{"formula": "cubic CaNi₃Mn₄O₁₂", "sg": "Im3̄, #204", "xc": "PBE+U", "formation energy [eV/atom]": -1.8}
{"formula": "cubic Fe₄N", "sg": "Pm3̄m, #221", "case": "FM state", "xc": "PBEsol", "formation energy [eV/atom]": -0.1, "experiment": "Fe4N (Pm-3m): formation enthalpy = -2.6 kcal/mol (298 K)"}
{"formula": "tetragonal Mn₃Cu₃ZnAl₅", "sg": "P4mm, #99", "xc": "SCAN", "density of states within about 0.4 eV of the Fermi level [states/eV per atom]": 0.377, "spin polarisation near the Fermi level [%]": -11.73, "largest spin moment on one atom [μB]": 3.039}
{"formula": "tetragonal InSi₂TaO₈", "sg": "I4̄m2, #119", "xc": "PBEsol", "hole mass (harmonic mean over directions) [m_e]": 2.485}
{"formula": "HfTiO4", "sg": "C2/m", "case": "+0.8% biaxial strain in the (001) plane", "xc": "PBEsol", "remark": "doubtful", "hole mass (harmonic mean over directions) [m_e]": 1.880}
{"formula": "orthorhombic Ga₂PAs", "sg": "Pmn2₁, #31", "case": "biaxial ε∥ = -2%, (001) plane", "xc": "GFN1-xTB (tight binding)", "volume [Å³/atom]": 23}
{"formula": "orthorhombic CrVO₄", "xc": "r2SCAN", "density [g/cm³]": 4.005, "mean distance to the nearest neighbour [Å]": 1.754, "lattice constant a [Å]": 5.560, "lattice constant b [Å]": 8.246, "lattice constant c [Å]": 6.038, "mean distance from the V site to its 4 nearest neighbours [Å]": 1.727, "experiment": "a = 5.589, b = 8.252, c = 5.993 Å (on the paper's own axes)"}
{"formula": "tetragonal La₃TiAl₂O₉", "sg": "P4/mmm, #123", "case": "[110] axis strained by +2%, remaining dimensions unchanged", "xc": "PBE", "magnetic moment [μB/atom]": 0.1}
{"formula": "cubic LaAlO₃", "sg": "Pm3̄m, #221", "case": "biaxial ε∥ = -0.75%, (001) plane", "xc": "HSE06@PBE", "calculated smallest direct gap [eV]": 5.242, "experiment": "unstrained LaAlO3 (perovskite, R-3c): band gap = 5.6 eV"}
{"formula": "cubic TiNbRu₂", "sg": "Fm3̄m, #225", "xc": "optB88-vdW", "remark": "doubtful", "density of states within about 0.2 eV of the Fermi level [states/eV per atom]": 0.918}
{"formula": "orthorhombic Sb₃N₅", "sg": "Imm2, #44", "xc": "PET-OMat-S (machine-learned potential)", "remark": "doubtful: it relaxed to a cell whose proportions differ from the given one's by over 8%", "lowest optical phonon at the zone centre (negative if imaginary) [cm⁻¹]": 109.4}
{"formula": "trigonal GeSi₁₁", "sg": "P3m1, #156", "xc": "LDA", "formation energy [eV/atom]": 0.0}